First-principles data

r²SCAN+D3(BJ) run on Mg2In2Se3Te2 (space group P-3m1) finished: formation energy = -0.92 eV atom⁻¹
v2-sregTM run on intermetallic Gd3Pt2AuIn3 (space group P-62m) finished: net spin moment = 2.39 μ_B/atom
PET-OMAD-S (machine-learned potential) run on Hg5BeSe5Te (space group Pmm2) finished: cell volume per atom = 27.5 Å^3/atom
BLYP run on zirconium gallium selenide (Zr2GaSe4) (space group P2/m) finished: density of states within about 0.2 eV of the Fermi energy = 0.397 states/eV per atom
SevenNet-l3i5 (machine-learned potential) run on Hf4Ga2GeC (space group P-3m1) finished: incompressibility = 119 GPa
r2SCAN run on intermetallic CoAgNi4Al8 (space group P2/m) finished: density of states within about 0.4 eV of the Fermi energy = 0.323 states/eV per atom
PET-OMat-S (machine-learned potential) run on intermetallic Ti5Ni4Pt (space group P4/mmm) finished: incompressibility = 151 GPa
HSE06 run on GeSe2 (space group I-42d), +1.6% biaxial strain in the (001) plane finished: cell volume per atom = 29.1 Å^3/atom
CHGNet 0.3.0 (machine-learned potential) run on BaFeCoP2O8 (space group R3) finished: incompressibility = 52 GPa
SevenNet-l3i5 (machine-learned potential) run on intermetallic CoNi4 (space group R-3m) finished: formation energy = -0.01 eV atom⁻¹
PBEsol run on Sn8GePb7 (space group P-4), at 0.5 gigapascals finished: cell volume per atom = 36.3 Å^3/atom
RPA@r²SCAN run on chromium nitride (CrN2) (space group P-6m2) finished: formation energy = -0.20 eV atom⁻¹
PBEsol run on WSbS5 (space group C2/c) finished: density of states within about 0.4 eV of the Fermi energy = 0.391 states/eV per atom
MACE-MPA-0 (machine-learned potential) run on anti-La2O3-type Mg3N2 finished: cell volume per atom = 11.6 Å^3/atom
HSE06 run on Mg5TeSe4 (space group Immm), +1% (100) biaxial strain finished: longest Se bond length in the first coordination shell = 2.815 Å, strain along the (100) plane normal = -0.533 %
r²SCAN+D3(BJ) run on 4Hb-TaSe2 (space group P6_3/mmc), +1.2% (10-10) biaxial strain finished: cell volume per atom = 22.3 Å^3/atom; vs experimental value: unstrained TaSe2 (P63/mmc): volume = 21.67 Å³/atom (diffraction)
LDA run on NbMo2Si3C6 (space group P3m1) finished: density of states within about 0.4 eV of the Fermi energy = 0.365 states/eV per atom
MACE-MPA-0 (machine-learned potential) run on cesium potassium vanadium chloride (Cs2KVCl6) (space group Fm-3m) finished: polycrystalline longitudinal elastic wave velocity vl = 2.880 km s⁻¹, transverse wave speed cT in a polycrystalline solid = 1.604 km s⁻¹, Debye temperature from elastic constants = 166.8 K
RS-DDH run on beryllium manganese selenide (BeMnSe2) (space group I-42d) finished: calculated direct gap Eg,dir = 3.465 eV, largest atomic spin magnetic moment = 4.399 μ_B, median of the energy distribution of optical transitions = 7.003 eV
r2SCAN run on cadmium scandium aluminum oxide (Cd4ScAlO7) (space group P6_3/mmc), in the unit cell of Zn4ScAlO7 (remark: doubtful) finished: hole eff. mass (directional harmonic avg.) = 1.115 m_0
r2SCAN run on intermetallic CrRh4 (space group I4/m), -3% (001) biaxial strain finished: cell volume per atom = 13.3 Å^3/atom
r2SCAN run on TiMoTaC3 (space group C2/m) finished: cell volume per atom = 10.5 Å^3/atom
SCAN run on Mg4CdHgS6 (space group P2/m) finished: hole eff. mass (directional harmonic avg.) = 0.637 m_0
WC run on PbTe (space group P63/mmc), +2% uniaxial strain along [0001] finished: cell volume per atom = 33.9 Å^3/atom; vs experimental value: unstrained PbTe (Fm-3m): volume = 33.61 Å³/atom (298 K, diffraction)
PBEsol run on Fe5RuPd4 (space group Cmmm), -3% biaxial strain in the (100) plane finished: density of states within about 0.2 eV of the Fermi energy = 0.957 states/eV per atom, spin polarization near EF = -15.26 %, largest atomic spin magnetic moment = 2.837 μ_B, average in-plane stress (σxx + σyy)/2 (tensile > 0) = -9.425 GPa
SevenNet-l3i5 (machine-learned potential) run on Co6IrPt (space group P4/mmm) (remark: without LO-TO splitting) finished: highest optical phonon frequency at Γ = 254 cm^-1
r2SCAN run on intermetallic RuIrCo (space group Pmm2) finished: net spin moment = 0.75 μ_B/atom
optPBE-vdW run on intermetallic CaIrIn2 (space group Cmcm) finished: density of states within about 0.2 eV of the Fermi energy = 0.462 states/eV per atom
HSE12s+SOC run on Sr2Ag2PSb (space group P-6m2), +3% biaxial strain in the (10-10) plane finished: energy difference ΔE with respect to the unstrained lattice = 12.65 meV per atom, average in-plane stress (σxx + σyy)/2 (tensile > 0) = 2.440 GPa
r2SCAN run on intermetallic Cu5Hg2Al (space group I4/mmm) finished: incompressibility = 123 GPa
r2SCAN run on lead manganese chloride (PbMn2Cl6) (space group P-31m), ε_[0001] = +1%, uniaxial finished: largest atomic spin magnetic moment = 4.527 μ_B, energy difference ΔE with respect to the unstrained lattice = 0.175 meV per atom, longitudinal stress in uniaxial tension (+) or compression (−) = 0.254 GPa
PET-OMAD-S (machine-learned potential) run on Cd2Zn2SSe3 (space group R3m) finished: cell volume per atom = 24.3 Å^3/atom